HSE06, as a correction to r2SCAN+rVV10 predicts that an orthorhombic CuLa₂CsSe₄(130) slab (space group #63) has an E_vac − E_VBM (HSE06) of 4.67 eV and a hybrid-functional (HSE06) electron affinity at the most stable facet of 2.87 eV.
Experiment gives SnO (P4/nmm) an ionisation energy of 4.65 eV (film, p-type, measured in air, photoelectron spectroscopy in air) and an electron affinity of 3.8 eV (printed film about 4 nm thick, UPS). HSE06, as a correction to r2SCAN+rVV10 gives an orthorhombic tin monoxide(001) slab (space group #64) an E_vac − E_VBM (HSE06) of 5.24 eV and an E_vac − EC (HSE06) of 3.37 eV.
Experimentally, SrSnO3 (Pnma) has an ionisation energy of 7.923 eV (film, 11 nm, in situ UPS). HSE06, as a correction to r2SCAN+rVV10 gives a cubic strontium stannate(100) slab (remark: from the mean of two faces 0.7 eV apart) an E_vac − E_VBM (HSE06) of 5.74 eV and a hybrid-functional (HSE06) electron affinity at the most stable facet of 2.47 eV.
HSE06, as a correction to r2SCAN+rVV10 gives a tetragonal In₂CuAsTe₂(001) slab (space group #119) an E_vac − E_VBM (HSE06) of 5.02 eV and a hybrid-functional (HSE06) electron affinity at the most stable facet of 4.24 eV.
HSE06, as a correction to r2SCAN+rVV10 gives the (100) surface of Ho4O4S3 (space group Amm2) (against: Si) (remark: a learned potential puts a cut that couldn't be used 0.09 J/m² lower; 4f levels left out) an E_vac − E_VBM (HSE06) of 5.65 eV and an E_vac − EC (HSE06) of 2.63 eV.
HSE06, as a correction to r2SCAN+rVV10 predicts that a trigonal ordered Cd₀.₂Zn₀.₈S(112̄0) slab (space group #156) has an E_vac − E_VBM (HSE06) of 6.32 eV and a hybrid-functional (HSE06) electron affinity at the most stable facet of 3.73 eV.
HSE06, as a correction to r2SCAN+rVV10 predicts that a rhombohedral tricalcium tungstate(112̄0) slab (space group #148) (remark: from the mean of two faces 0.8 eV apart; about 0.6 eV less on a face of like energy) has an E_vac − E_VBM (HSE06) of 6.25 eV and an E_vac − EC (HSE06) of 1.34 eV.
HSE06, as a correction to r2SCAN+rVV10 gives a monoclinic GaAgSeS(110) slab (space group #9) an E_vac − E_VBM (HSE06) of 6.11 eV and an E_vac − EC (HSE06) of 4.25 eV.